Simulation summary

Calculations on cubic perovskite potassium zinc fluoride with DFT-PBEsol yield a mean electronic dielectric constant ε_∞ of 2.428, a n_avg (long-wavelength limit, mean over directions) of 1.558 and a birefringence n_∥ − n_⊥ relative to the optic axis of 0.000. Experimentally, KZnF3 (Pm-3m) has an electronic permittivity of 2.17 (single crystal, infrared reflectivity at room temperature) and a refractive index of 1.53 (at 589 nm).
With DFT (LDA), we obtain for barium chloride [#62] a mean electronic dielectric constant ε_∞ of 3.525 and a n_avg (long-wavelength limit, mean over directions) of 1.877. Experiment gives BaCl2 (Pnma) a refractive index of 1.736 (α).
With DFT-PBEsol, we obtain for ordered Mg0.5Zn0.5Se [#156] a mean electronic dielectric constant ε_∞ of 5.981 and a n_avg (long-wavelength limit, mean over directions) of 2.446.
With DFT-PBE, we obtain for cubic perovskite strontium titanate a mean electronic dielectric constant ε_∞ of 6.336. Experiment gives SrTiO3 (Pm-3m) an electronic permittivity of 6.1 (refractive index squared).
Calculations on rock-salt gallium nitride [#225] with DFT (LDA) (remark: doubtful) yield a mean electronic dielectric constant ε_∞ of 8.370 and a n_avg (long-wavelength limit, mean over directions) of 2.893. When GaN (hexagonal, P63mc) is measured, the electronic permittivity is 5.35 (298 K) and the refractive index is 2.33 (at 1240 nm, at 1 eV).
Calculations on CsRbAgSbCl6 [#216] with DFT-PBEsol yield a mean electronic dielectric constant ε_∞ of 4.794, a n_avg (long-wavelength limit, mean over directions) of 2.189 and a birefringence n_∥ − n_⊥ relative to the optic axis of 0.000.
With DFT-PBEsol, we obtain for ordered Cd0.25Mg0.75S0.5Se0.5 [#35] a mean electronic dielectric constant ε_∞ of 4.942 and a n_avg (long-wavelength limit, mean over directions) of 2.223.
With revPBE, we obtain for ordered In0.5Al1.5O3 [#146] a mean electronic dielectric constant ε_∞ of 3.678.